DFT results

rock-salt ytterbium monoselenide [Fm-3m]
functional: LDA
formation energy: -2.0 eV per atom
experiment: formation enthalpy = -443.9 kJ/mol (298 K)

monazite-type strontium selenate
functional: PBE
volume: 15 Å³ per atom
experiment: volume = 14.52 Å³/atom (diffraction)

dreyerite (BVO)
functional: r²SCAN+rVV10
formation energy: -2.2 eV per atom

alpha-zirconium [P6_3/mmc]
functional: SCAN
lattice constant a: 3.239 Å
lattice constant c: 5.165 Å
experiment: a = 3.23, c = 5.15 Å (cph)

molybdenum diiodide [Cmce]
functional: vdW-DF-cx
magnetic moment: 0.0 μB per atom

BaLa2ZnO5 [I4/mcm]
functional: r²SCANh
lattice constant a: 6.895 Å
lattice constant c: 11.568 Å
experiment: a = 6.909, c = 11.591 Å (diffraction)

lithium iodate [P6_3]
functional: PBE+D3
lattice constant a: 5.439 Å
lattice constant c: 5.105 Å
experiment: a = 5.481 Å

delafossite copper indium oxide
functional: r²SCAN0
calculated band gap: 2.8 eV

rhombohedral perovskite cesium germanium tribromide
functional: HSE06
formation energy: -1.2 eV per atom

huebnerite manganese(II) tungstate
functional: r²SCAN0
remark: in its own antiferromagnetic order
magnetic moment: 0.0 μB per atom

manganese bromide [P-3m1]
functional: B3LYP
remark: it relaxed far from the starting structure; in its own antiferromagnetic order
magnetic moment: 0.0 μB per atom

chromium(III) bromide [R-3]
functional: PBE+D3
remark: D3 may have made this false; the highest polar mode's
TO phonon at Γ: 295 cm⁻¹

CoPt3 [Pm-3m]
functional: BLYP
elastic constant C33: 259 GPa
elastic constant C44: 75.8 GPa
elastic constant C66: 75.8 GPa
experiment: C44 = 102 GPa (L12 ordered (Cu3Au type), single crystal, 300 K, inelastic neutron scattering)

orthorhombic Ag8SiS6
functional: revPBE+D3
remark: it relaxed far from the starting structure
volume: 19 Å³ per atom
experiment: volume = 19.59 Å³/atom (diffraction)

skutterudite cobalt triphosphide
functional: B3LYP
elastic constant C33: 310 GPa
elastic constant C44: 120 GPa
elastic constant C66: 120 GPa

antifluorite Li2S [Fm-3m]
functional: HSEsol
calculated least direct gap: 5.35 eV